Computed values

With SevenNet-l3i5 (machine-learned potential), we obtain for WFe2Pt (I-4m2, No. 119) a volume of 14 Å³/atom.
Calculations on Ti2W7 (P-3m1, No. 164) with PET-OMat-S (machine-learned potential) yield a volume of 16 Å³/atom.
With HSE06, we obtain for Cs4Ag2AsSb (Amm2, No. 38) a volume of 41 Å³/atom.
With OFR2, we obtain for Hg2SeTe (R3m, No. 160) a volume of 32 Å³/atom.
When C5H10N2O5 (C2/c) is measured, the volume is 8.90 Å³/atom (150 K, diffraction). Calculations on C5H10N2O5 (C2/c, No. 15) with rVV10 yield a volume of 9 Å³/atom.
With PBEsol, we obtain for PbHgSeTe (P3m1, No. 156) a volume of 36 Å³/atom.
With r2SCAN+D3(BJ), we obtain for BSe (boron monoselenide) (R-3m, No. 166) (at 4 GPa) a volume of 15 Å³/atom.
In the lab, NbS (P63/mmc) shows a volume of 15.42 Å³/atom (diffraction). With PBEsol, we obtain for NiAs-type niobium(II) sulfide a volume of 15 Å³/atom.
With r2SCAN+rVV10, we obtain for Sn3PtS3Se5 (P3m1, No. 156) a volume of 24 Å³/atom.
With PET-OMat-S (machine-learned potential), we obtain for Ba3RhC3N3 (P6_3/m, No. 176) (+0.8% uniaxial strain along [11-20]) a volume of 22 Å³/atom.
Calculations on Au8In2Bi (P-1, No. 2) (+0.8% biaxial strain in the (100) plane) with PBEsol yield a volume of 20 Å³/atom.
With PET-OMAD-S (machine-learned potential), we obtain for Hf4AuHgC2 (P-6m2, No. 187) a volume of 16 Å³/atom.
With PBEsol, we obtain for ScPt2Ga7 (I4/mmm) (-2.4% biaxial strain in the (110) plane) a volume of 17 Å³/atom.
Calculations on Tl2CrFCl3 (Immm, No. 71) with HSE06 yield a volume of 26 Å³/atom.
With r2SCAN, we obtain for BaSrCa2S8 (P422) a volume of 23 Å³/atom.
With SevenNet-l3i5 (machine-learned potential), we obtain for VZrCN (R3m, No. 160) (-1% uniaxial strain along [0001]) a volume of 11 Å³/atom.
With r2SCAN, we obtain for SnSi7 (P-4m2, No. 115) a volume of 22 Å³/atom.
With rVV10, we obtain for C16H22Br6F2Sb2Sn (P-1) a volume of 14 Å³/atom.
With PBEsol, we obtain for MgAg4Sn (F-43m) a volume of 19 Å³/atom.
Measurements on C7H16F3NO3S (P-1) at ambient pressure find a volume of 10.01 Å³/atom (173 K, diffraction). Calculations on C7H16F3NO3S (P-1, No. 2) (at 1 GPa) with PET-OMAD-S+D3(BJ) (machine-learned potential) yield a volume of 9 Å³/atom.
With r2SCAN+rVV10, we obtain for IrNi7Ge4 (P-3m1, No. 164) a volume of 12 Å³/atom.
Calculations on SrCu2O2 (I4_1/amd, No. 141) (+1.5% biaxial strain in the (110) plane) with PET-OMAD-S (machine-learned potential) yield a volume of 14 Å³/atom.
Calculations on Y2Ir6B (Fm-3m, No. 225) (-2% biaxial strain in the (001) plane) with r2SCAN yield a volume of 15 Å³/atom.
Calculations on NbPt5Zn2 (I4/mmm, No. 139) (-2% biaxial strain in the (001) plane) with r2SCAN yield a volume of 15 Å³/atom.
With PBEsol, we obtain for Hg2Cu2S3Te (Cm, No. 8) a volume of 23 Å³/atom.
Calculations on Mg2Zn3S5 (Imm2, No. 44) (-0.5% uniaxial strain along [010]) with PBEsol yield a volume of 20 Å³/atom.
With PBEsol, we obtain for FeAl5 (P-62m, No. 189) (spins alternating (10-10) planes) a volume of 14 Å³/atom.
Calculations on Nb2Fe3Ni (R-3m, No. 166) (spins parallel) with r2SCAN (remark: doubtful) yield a volume of 13 Å³/atom.
Measurements on unstrained TaNi3 (Pmmn) find a volume of 12.34 Å³/atom (diffraction). With PBEsol, we obtain for TaNi3 (Pmmn) (-1% uniaxial strain along [100]) a volume of 12 Å³/atom.
Calculations on Al3BNP3 (Cm, No. 8) (-1% biaxial strain in the (010) plane) with PBEsol yield a volume of 15 Å³/atom.
With GAM, we obtain for LiNbRuSi (F-43m) a volume of 13 Å³/atom.
Calculations on CrAl (Fd-3m) (-1.5% biaxial strain in the (110) plane) with r2SCAN yield a volume of 13 Å³/atom.